How well do first-principles methods describe Ba4Nb14O23 (Cmmm)?

Volume: calculated: DFT (r2SCAN) 13.16 Å³/atom | lab: 13.10 Å³/atom (diffraction)